cubic NO2 by r2SCAN+D4 → cell volume per atom 12.7 Å³ per atom; vs experimental value: volume 12.94 Å³/atom (100 K, diffraction)
Sc2InCl2F5 (I4/mmm, #139) by r2SCAN+rVV10 → cell volume per atom 19.1 Å³ per atom
ThCr2Si2-type LaNi2As2 by PBE → cell volume per atom 17.6 Å³ per atom
RbSc(SO4)2 (C2/m, #12) by r2SCAN → cell volume per atom 15.6 Å³ per atom
TlAuSe2 (P4/mbm, #127) by r2SCAN+rVV10 → cell volume per atom 26.6 Å³ per atom
Tl2Ba3Se4 (P-3m1, #164) by r2SCAN+rVV10 → cell volume per atom 34.5 Å³ per atom
Co2As2O7 (C2/m, #12) by r2SCAN+U → cell volume per atom 10.3 Å³ per atom; vs experimental value: Co2As2O7 (P-1): volume 11.81 Å³/atom (295 K, diffraction)
ZnGa2Te4 (I-42m, #121) by r2SCAN+rVV10 → cell volume per atom 29.9 Å³ per atom
Li2TiVO4 (I-4m2, #119) by r2SCAN → cell volume per atom 8.6 Å³ per atom
Mn2WF7 (P-1) by r2SCAN+U → cell volume per atom 13.3 Å³ per atom
Mg4MnO5 (I4/m) by r2SCAN+U → cell volume per atom 9.7 Å³ per atom
Ti3CoB2 (P3m1) by r2SCAN → cell volume per atom 12.1 Å³ per atom
EuAuAs (P63/mmc, #194) by r2SCAN → cell volume per atom 23.6 Å³ per atom
Re4Ir5Zn (P-6m2, #187) by PBE → cell volume per atom 14.6 Å³ per atom
KYMgCl6 (P312, #149) by r2SCAN → cell volume per atom 29.5 Å³ per atom
K3Sb (P63/m, #176) by PBE → cell volume per atom 52.7 Å³ per atom; vs experimental value: K3Sb (Fm-3m): volume 38.29 Å³/atom (diffraction)
Ti3VAl2C2 (P3m1, #156) by r2SCAN → cell volume per atom 13.3 Å³ per atom
Lu4P2S3 (Cm) by r2SCAN → cell volume per atom 23.0 Å³ per atom
Ca2PdGe3 (P6/mmm, #191) by PBE → cell volume per atom 22.4 Å³ per atom; vs experimental value: volume 21.82 Å³/atom (diffraction)
LaOsGe3 (I4mm, #107) by r2SCAN → cell volume per atom 20.2 Å³ per atom
PbGaIO6 (P312, #149) by r2SCANh → cell volume per atom 13.8 Å³ per atom
Be2(HPO3)(H2PO2)2 (Cm, #8) by PBE → cell volume per atom 21.2 Å³ per atom
Sc3TiVSi3 (P-31m, #162) by PBE → cell volume per atom 17.0 Å³ per atom
NaScSe2 (R-3m) by PBE → cell volume per atom 23.4 Å³ per atom